Calculated properties

Sn2OsLiO6 (Fm-3m) by DFT (r2SCAN) -> average volume per atom 12 Å3/atom
GeSi5 (P3m1), (0001) biaxial strain, ε = +2% by Tersoff (force field) -> strain energy per atom 10.40 meV atom⁻¹, average in-plane stress (σxx + σyy)/2 (tensile > 0) 3.964 GPa
wurtzite ZnS (P63mc) by DFT-PBE -> calculated direct band gap 2.032 eV [measured: band gap 3.91 eV (2H, 2 K, gap at Gamma)]
AlMg (R-3m), uniaxial strain ∥ [1-100]: -3% by PET-OMat-S (machine-learned potential) (remark: without LO-TO splitting) -> highest-frequency Γ mode without LO–TO splitting 286 1/cm
AgCo (P4/nmm) by EAM (force field) -> lowest zone-center optical phonon frequency (negative if imaginary) 94.33 1/cm
Mn2Co3Pt3 (Pmm2) by DFT (LDA) -> calculated band gap 0.0 eV
LaAgAu (P-6m2) by DFT (r2SCAN) -> calculated band gap 0.0 eV
VLiK3O4 (C2/c) by PBE+U -> maximum site-projected spin moment 0.960 μB
MgSnSe2 (P4mm), 4 GPa by DFT-PBEsol -> calculated band gap 0.0 eV
Sc4GaN5 (R-3m) by DFT-PBEsol -> calculated density 4.919 g/cc, average distance from each atom to its closest neighbor 2.203 Å, a-axis length 3.138 Å, unit cell dimension c 37.94 Å, mean distance d_avg of the 6 nearest atoms from the Ga site 2.162 Å
InVO2S2 (Cmmm), on the lattice of InTaO2S2 by AM05 -> mean density of states in a window of roughly ±0.2 eV centred on EF 0.442 states/eV per atom
Bi2CaO4 (Cmcm) by PBE0@PBE -> calculated band gap 2.6 eV
NbLaCa2O6 (P4/mmm) by DFT-PBE -> average volume per atom 16 Å3/atom
Sn8AuPd (C222), (001) biaxial strain, ε = +0.75% by DFT-PBE -> average volume per atom 26 Å3/atom
Sb2GaPAs2 (Imm2), at the lattice parameters of In2GaPAs2 by DFT-PBEsol -> mean density of states in a window of roughly ±0.2 eV centred on EF 0.463 states/eV per atom
wurtzite gallium antimonide by PET-OMat-S+D3(BJ) (machine-learned potential) -> average volume per atom 29 Å3/atom
HfNiLa2O6 (P4/mmm) by DFT-PBEsol -> E_f -2.9 eV per atom
MoW3Ge3Si5 (P4mm), (001) biaxial strain, ε = +2.4% by PET-OMAD-S (machine-learned potential) -> average volume per atom 14 Å3/atom
NiFe (P4/nmm), -1% biaxial strain in the (110) plane by DFT (r2SCAN) -> mean density of states in a window of roughly ±0.2 eV centred on EF 0.861 states/eV per atom, mean Fermi speed 3.304 10⁵ m/s, DOS spin polarization near EF -66.70 %, maximum site-projected spin moment 2.838 μB [measured: unstrained Fe0.5Ni0.5 (alloy, Fm-3m): ordered moment 2.6 μB (for Fe, neutron diffraction and magnetometry)]
GeSSe, freestanding sheet by DFT-PBEsol (remark: doubtful) -> ionization potential (IP) 5.6 eV
GeTeO4 (Cmmm) by MACE-MPA-0 (machine-learned potential) -> compression modulus 164 GPa
WTiZr2Si4 (Pmm2) by PET-OMat-S (machine-learned potential) -> E_f -0.4 eV per atom
Al2AsSb (P3m1) by SevenNet-0 (machine-learned potential) -> lowest zone-center optical phonon frequency (negative if imaginary) 66.77 1/cm
AlIn3P4 (R3m), (0001) biaxial strain, ε = +2% by revPBE -> calculated band gap 1.0 eV [measured: AlIn3P4 (alloy, P63mc): band gap 2.05 eV (nanostructure, 300 K, cathodoluminescence)]
Rb2SeBr6 (Fm-3m) by DFT-PBEsol -> calculated density 4.214 g/cc, average distance from each atom to its closest neighbor 2.822 Å, a-axis length 10.48 Å, mean distance d_avg of the 12 nearest atoms from the Rb site 3.704 Å
SnZrPb2O6 (P4mm) by MACE-MPA-0 (machine-learned potential) -> lowest zone-center optical phonon frequency (negative if imaginary) -65.41 1/cm
MgBe3S2Te2 (R3m) by vdW-DF-cx -> calculated direct band gap 2.063 eV
Fe4TaY (P-6m2), spin polarization neglected by revPBE -> mean density of states in a window of roughly ±0.4 eV centred on EF 1.602 states/eV per atom
Ga2PAs (Cm) by PET-OMat-S (machine-learned potential) -> E_f -0.4 eV per atom
Re4Y2SiGeC2 (Amm2), 6 GPa by DFT (r2SCAN) -> a-axis length 7.291 Å, unit cell dimension b 3.917 Å, unit cell dimension c 10.79 Å, calculated density 11.29 g/cc, average distance from each atom to its closest neighbor 2.191 Å, shortest C–X distance (X in the first shell) 1.922 Å
ZnHg2Se3 (C2) by DFT-PBE -> harmonic mean of the directional hole effective masses 1.059 m0, Hill-averaged shear modulus GH 9.02 GPa, Young's modulus E in the Hill approximation 22.51 GPa, ν (Hill average) 0.247, longitudinal acoustic velocity (polycrystalline average) 1.940 km/s
Co3Ti3Ge2Si (P-6), +2% (0001) biaxial strain, out-of-plane dimension fixed by DFT-PBEsol -> mean density of states in a window of roughly ±0.2 eV centred on EF 0.867 states/eV per atom, strain energy per atom 12.96 meV atom⁻¹, average in-plane stress (σxx + σyy)/2 (tensile > 0) 7.673 GPa